Simulation summary

## hexagonal-diamond Ge (P63/mmc), (11-20) surface, 8.0 Å film, hydrogen-capped
PW91 results
computed minimum direct band gap: 1.313 eV

## SnGeSb4Te8 (C2/m)
DFT (LDA) results
remark: doubtful: the gap is so narrow that the bands may be crossed or inverted
computed minimum direct band gap: 0.121 eV

## monoclinic ordered Ge$_{0.75}$Si$_{0.25}$ (C2/m), (100) surface, 19.5 Å film, hydrogen-capped
HSE06@PBE results
computed minimum direct band gap: 1.254 eV

## orthorhombic Mg$_{3}$NP (Pnma), (100) surface, 11.8 Å film
DFT (LDA) results
computed minimum direct band gap: 1.276 eV

## Cd5S2SeTe2 (R3m), (11-20) surface, 4.3 Å film
vdW-DF-C09 results
computed minimum direct band gap: 2.263 eV

## zinc blende magnesium selenide, (110) surface, 10.5 Å film
HSE06@PBE results
computed minimum direct band gap: 3.671 eV
measured: bulk MgSe (zinc blende, F-43m): band gap = 4.05 eV (300 K)

## rhombohedral germanium(II) selenide (R3m), 2D form, 2 layers
rev-vdW-DF2 results
computed minimum direct band gap: 1.440 eV
measured: GeSe (Pnma): smallest direct gap = 1.52 eV (nanostructure, 4 layers, diffuse reflectance)

## orthorhombic cadmium diphosphide (Pna2$_{1}$), (010) surface, 5.5 Å film
HSE06@PBE results
computed minimum direct band gap: 1.569 eV
measured: bulk CdP2 (P43212): band gap = 2.02 eV (single crystal, 293 K)